HSE06+D3 gives triclinic C₁₀H₁₇ (#2) a formation energy of -0.1 eV/atom.

Boltzmann equation in r2SCAN gives cubic PtHfSi (#216) (temperature: 300) a mean lattice thermal conductivity in r2SCAN at 300 K of 22.9 W/(m K), a lattice thermal conductivity in its worst direction at 300 K by the Boltzmann equation in r2SCAN of 22.87 W/(m K), a ratio of the best direction's lattice thermal conductivity to the worst's at 300 K by the Boltzmann equation in r2SCAN of 1.00, a mean width of the phonons, as a share of their frequency, at 300 K by the Boltzmann equation in r2SCAN of 0.28 % and a share of the lattice thermal conductivity that is tunnelling between modes at 300 K by the Boltzmann equation in r2SCAN of 0.30 %.

Boltzmann equation in the hybrid HSE06 gives TiGe2O6 (Cmmm) (temperature: 300, grain: 20) a mean lattice thermal conductivity at 300 K by the Boltzmann equation in HSE06 of 20.78 W/(m K), a lattice thermal conductivity in its worst direction at 300 K by the Boltzmann equation in HSE06 of 14.89 W/(m K), a ratio of the best direction's lattice thermal conductivity to the worst's at 300 K by the Boltzmann equation in HSE06 of 2.08, a mean width of the phonons, as a share of their frequency, at 300 K by the Boltzmann equation in HSE06 of 1.85 % and a mean lattice thermal conductivity in HSE06 at 300 K in grains of 20 nm of 8.3 W/(m K).

r2SCAN+rVV10 gives monoclinic W₂HfO₈ (#15) a net magnetic moment of 0.0 μB/atom.

phonons at Γ and the response to a field (r2SCAN) predicts that orthorhombic Ge₂SeS (#26) (temperature: 900, bands: hse06, carriers: electrons, doping: 19) has a static permittivity, as AMSET was given it of 16.1 and a polar phonon's effective energy of 28 meV.

r2SCAN+rVV10 gives rhombohedral TaK₃SeS₃ (#160) a density of 3.41 g/cm³, an energy above competing phases of 14 meV/atom and a cohesive energy of 4.30 eV/atom.

DFT-HSE06 gives π-SnSe (#198) a calculated least direct gap of 1.61 eV and a calculated band gap with spin-orbit coupling of 1.52 eV. As measured, SnSe (cubic pi-SnS type, 64 atoms per cell, P213) has a band gap of 1.28 eV (nanostructure, UV-vis-NIR absorption). As measured, SnSe (orthorhombic (GeS-type, Pnma)) has a smallest direct gap of 1.07 eV (single crystal, 20 K, photoreflectance).

a model fitted to full electron-phonon transport (PBEsol, on bands fitted to HSE06's) predicts that orthorhombic NaSiB₃ (#62) (carriers: electrons) has a peak power factor with electrons of 15 μW/(cm K²).

DD-r2SCANH predicts that cubic MgO (#225) has a calculated band gap of 8.8 eV. Experiment gives it a band gap of 7.8 eV (rock-salt, approximate).

DFT-r2SCAN predicts that hexagonal LiC₈ (#191) has a phonon-limited resistivity at 300 K of 4 μΩ cm.

a learned potential, harmonic, on a structure that the potential relaxed and DFT didn't predicts that tetragonal AlMgBiS₄ (#126) has a lowest optical phonon at Γ (negative if imaginary) by a learned potential of 27 cm⁻¹, a highest phonon at Γ without the LO shift by a learned potential of 481 cm⁻¹, a lowest phonon among the waves that double the cell (negative if imaginary) by a learned potential of 16 cm⁻¹, a most imaginary phonon (negative, or 0 if there is none) by a learned potential of 0 cm⁻¹, a top of the phonon spectrum by a learned potential of 481 cm⁻¹ and a mean phonon frequency by a learned potential of 228 cm⁻¹.

a fit to the RPA's screening (on r2SCAN's bands) predicts that trigonal Be₂CsI₅ (#157) has an inverse range of the screening of 1.15 Å⁻¹.

r2SCAN+rVV10 predicts that tetragonal Cu₄S₅ (#121) has a formation energy of -0.1 eV/atom.

DFT-r2SCAN gives the cubic Hf₃Mg₂O₈(1 0 0) surface (#212) an ionization energy of 5.9 eV.

DFT-PBEsol predicts that Na6GaH8 (Fm-3m) has a formation energy of -0.1 eV/atom.

an independent-particle absorption spectrum (r2SCAN+rVV10, shifted to HSE06's gap) predicts that hexagonal Nb₄BaNa₂O₈ (#194) has a calculated height of the onset of absorption above the band gap of 0.52 eV, a birefringence at 589 nm of 1.293 and a refractive index at 589 nm of 3.54.

r2SCAN+rVV10 gives In4Bi3 (I-43d) a net magnetic moment of 0.0 μB/atom.

r2SCAN+DMFT at 600 K with no U on the anions, paramagnetic, from the conductivity under 0.5 eV gives V5O6 (P-1) (double counting: following, bands: r2scan, kelvin: 600, wavelength: 633) (remark: as a metal, which may be false) a plasma energy of the conductivity under 0.5 eV by DMFT of 1.55 eV.

HSE06 with spin-orbit coupling predicts that rhombohedral GaGeSe (#166) has a calculated band gap of 1.0 eV.

derived from AMSET without the carriers' screening of phonons (r2SCAN's bands fitted to HSE06's, with spin-orbit coupling), and from the phonons' Boltzmann equation (r2SCAN+rVV10) predicts that orthorhombic CdP (#61) (temperature: 300) has a peak figure of merit with electrons at 900 K for the lattice scaled from 300 K of 1.87.

DFT-r2SCAN predicts that AgBiS2 (R-3m) has a shear modulus of 18 GPa and a Young's modulus of 50 GPa.

DFT-r2SCAN predicts that rhombohedral V₄Ba₆SeS₁₅ (#160) has a density of 3.83 g/cm³, an energy above competing phases of 2 meV/atom and a cohesive energy of 4.68 eV/atom.

DFT-r2SCAN predicts that tetragonal ZrLiSe₂ (#141) has a bulk modulus of 72 GPa.

PBE0 predicts that trigonal Nb₄Ga₄Sr₇BaO₂₄ (#156) has a volume of 13 Å³/atom.